Computed values

According to SevenNet-l3i5 (machine-learned potential), Li2Sn2C3 in R3m has a VRH shear modulus G of 34.27 GPa, an aggregate Young's modulus Y (VRH) of 90.33 GPa, a C11 of 135.9 GPa, a C12 of 83.33 GPa, a C13 of 34.13 GPa and a C33 of 168.8 GPa.
At the PET-OMat-S (machine-learned potential) level, monoclinic PtVGeSi in Pm shows a VRH shear modulus G of 63.85 GPa and an aggregate Young's modulus Y (VRH) of 167.2 GPa.
At the SevenNet-0 (machine-learned potential) level, hexagonal Ga2AlN3 in P6_3mc shows a VRH shear modulus G of 95.21 GPa, an aggregate Young's modulus Y (VRH) of 244.2 GPa, a C11 of 328.2 GPa, a C12 of 142.7 GPa, a C13 of 102.5 GPa and a C33 of 331.7 GPa.
According to vdW-DF, Rb2PtH6 in Fm-3m has a VRH shear modulus G of 6.81 GPa, an aggregate Young's modulus Y (VRH) of 17.66 GPa, a C11 of 23.62 GPa, a C12 of 9.78 GPa and a C44 of 6.75 GPa.
At the SevenNet-0 (machine-learned potential) level, tetragonal Na2Li2OI2 in I4/mmm shows a VRH shear modulus G of 9.94 GPa, an aggregate Young's modulus Y (VRH) of 25.77 GPa, a C11 of 43.95 GPa, a C12 of 7.75 GPa, a C13 of 15.30 GPa and a C33 of 27.01 GPa.
At the MACE-MPA-0 (machine-learned potential) level, cubic MnZrF6 shows a VRH shear modulus G of 25.08 GPa, an aggregate Young's modulus Y (VRH) of 68.32 GPa, a C11 of 173.8 GPa, a C12 of 36.75 GPa, a C44 of 10.79 GPa and a Hill-averaged Poisson ratio of 0.362.
According to MACE-MPA-0 (machine-learned potential), Cs2SnPbCl6 in P4/mmm has a VRH shear modulus G of 10.62 GPa, an aggregate Young's modulus Y (VRH) of 27.53 GPa, a C11 of 48.67 GPa, a C12 of 9.16 GPa, a C13 of 9.69 GPa and a C33 of 47.68 GPa.
According to MACE-MPA-0 (machine-learned potential), cubic Y3InO in Pm-3m has a VRH shear modulus G of 46.38 GPa, an aggregate Young's modulus Y (VRH) of 114.2 GPa, a C11 of 126.9 GPa, a C12 of 42.62 GPa, a C44 of 49.43 GPa and a Hill-averaged Poisson ratio of 0.231.
At the PET-MAD-S 1.6 (machine-learned potential) level, monoclinic YGa2InN4 in P2/m shows a VRH shear modulus G of 82.50 GPa, an aggregate Young's modulus Y (VRH) of 216.9 GPa, a Hill-averaged Poisson ratio of 0.315, a longitudinal sound speed in the polycrystalline material of 6.489 km s⁻¹, a polycrystalline transverse sound velocity of 3.373 km s⁻¹ and a Debye temperature (elastic) of 498.9 K.
According to PBEsol, antifluorite Mg2Ge in Fm-3m (lattice fixed to that of Mg2Si) has a VRH shear modulus G of 44.77 GPa, an aggregate Young's modulus Y (VRH) of 106.5 GPa, a C11 of 118.2 GPa, a C12 of 26.75 GPa, a C44 of 44.16 GPa and a Hill-averaged Poisson ratio of 0.190. In the lab, unstrained Mg2Ge (Fm-3m) shows a shear modulus of 46.9 GPa (single crystal, isotropic average of measured single-crystal elastic constants), a C11 of 118 GPa (single crystal, 298 K, adiabatic), a C12 of 23 GPa and a C44 of 46.5 GPa (sound velocities).
At the PET-OMAD-S (machine-learned potential) level, orthorhombic TaW3 in Cmmm shows a VRH shear modulus G of 97.64 GPa, an aggregate Young's modulus Y (VRH) of 260.6 GPa, a Hill-averaged Poisson ratio of 0.334, a longitudinal sound speed in the polycrystalline material of 4.561 km s⁻¹, a polycrystalline transverse sound velocity of 2.275 km s⁻¹ and a Debye temperature (elastic) of 300.9 K.
At the PBE level, trigonal In3SbPAs in P3m1 (remark: doubtful) shows a VRH shear modulus G of 20.92 GPa, an aggregate Young's modulus Y (VRH) of 54.49 GPa, a C11 of 75.15 GPa, a C12 of 35.92 GPa, a C13 of 25.14 GPa and a C33 of 90.35 GPa.
According to rev-vdW-DF2, hexagonal WSSe in P-6m2 has a VRH shear modulus G of 39.24 GPa, an aggregate Young's modulus Y (VRH) of 95.20 GPa, a C11 of 218.3 GPa, a C12 of 46.09 GPa and a C13 of 11.27 GPa.
At the SevenNet-0 (machine-learned potential) level, orthorhombic MgScB4 in Pmmm shows a VRH shear modulus G of 80.63 GPa and an aggregate Young's modulus Y (VRH) of 202.1 GPa.
According to PET-OMat-S (machine-learned potential), tetragonal Cu2Co5Ni in P4/mmm has a VRH shear modulus G of 76.96 GPa, an aggregate Young's modulus Y (VRH) of 201.2 GPa, a C11 of 314.8 GPa, a C12 of 77.71 GPa, a C13 of 139.1 GPa and a C33 of 223.9 GPa.
At the AM05 level, tetragonal GaBP2 in P-4m2 shows a VRH shear modulus G of 84.36 GPa, an aggregate Young's modulus Y (VRH) of 203.5 GPa, a C11 of 233.6 GPa, a C12 of 32.85 GPa and a C13 of 70.39 GPa.